Calculated properties

LuMoN3 [Ama2]
functional: rSCAN
atomic volume: 14.0 Å3/atom

orthorhombic Ba$_{2}$ZnS$_{3}$ [Pnma, no. 62], under biaxial strain of +1.6% in the (001) plane, other dimensions fixed
functional: HISS
calculated band gap: 3.31 eV
measured: unstrained Ba2ZnS3 (Pnma): band gap = 3.18 eV (powder, optical absorption spectrum)

hexagonal Mn$_{4}$NiC$_{2}$As [P$\bar{6}$m2, no. 187], +1.6% biaxial strain parallel to (11$\bar{2}$0)
functional: HISS
density of states within about 0.2 eV of the Fermi energy: 0.367 states/eV per atom
near-E$_{F}$ spin polarization: -26.84 %
largest on-site spin moment: 3.150 μ_B

Pt5Zn [P4/mmm]
functional: HSE06 hybrid DFT
density of states within about 0.2 eV of the Fermi energy: 0.838 states/eV per atom

tetragonal PbMg$_{4}$Se$_{2}$Te$_{3}$ [I$\bar{4}$m2, no. 119]
functional: DFT (PBEsol)
directionally averaged hole effective mass (harmonic mean): 1.210 m₀

rhombohedral Ga$_{5}$N$_{2}$P$_{2}$Sb [R3m, no. 160]
functional: SevenNet-0 (machine-learned potential)
remark: without LO-TO splitting
highest Γ-point phonon frequency: 434 cm-1

V4Cd5O12 [C2/c], on the lattice of V4Mn5O12
functional: r2SCAN+rVV10
net magnetic moment μ: 0.29 μ_B/atom

orthorhombic TaNiPd [Pmmn, no. 59]
functional: PET-OMat-S (machine-learned potential)
formation energy: -0.37 eV per atom

ReFe2Si3 [Cmmm]
functional: r2SCAN meta-GGA
remark: doubtful
formation energy: -0.09 eV per atom

rhombohedral CuBr$_{3}$ [R$\bar{3}$m, no. 166]
functional: PET-OMat-S (machine-learned potential)
atomic volume: 27.2 Å3/atom

monoclinic W$_{2}$ZrS$_{5}$Te [Cm, no. 8]
functional: HLE17
remark: doubtful
effective mass of electrons: 2.94 m₀

C3H6N8 [P-1]
functional: r2SCAN+D3(BJ)
remark: doubtful
effective mass of electrons: 4.12 m₀

Mo2CrPdN [P4/mmm]
functional: DFT (PBEsol)
remark: without LO-TO splitting
highest Γ-point phonon frequency: 680 cm-1

tetragonal Na$_{4}$TeO$_{5}$ [I4, no. 79], +1% biaxial strain parallel to (110)
functional: DFT (PBEsol)
energy difference ΔE with respect to the unstrained lattice: 0.765 meV atom⁻¹
average in-plane normal stress (+ tensile, − compressive): 0.921 GPa

AgFeClBr3 [P1]
functional: DFT (PBEsol)
largest on-site spin moment: 3.612 μ_B

trigonal Si$_{5}$Ge$_{6}$C [P3m1, no. 156], ε_[0001] = +1.5%, uniaxial
functional: r2SCAN meta-GGA
atomic volume: 20.1 Å3/atom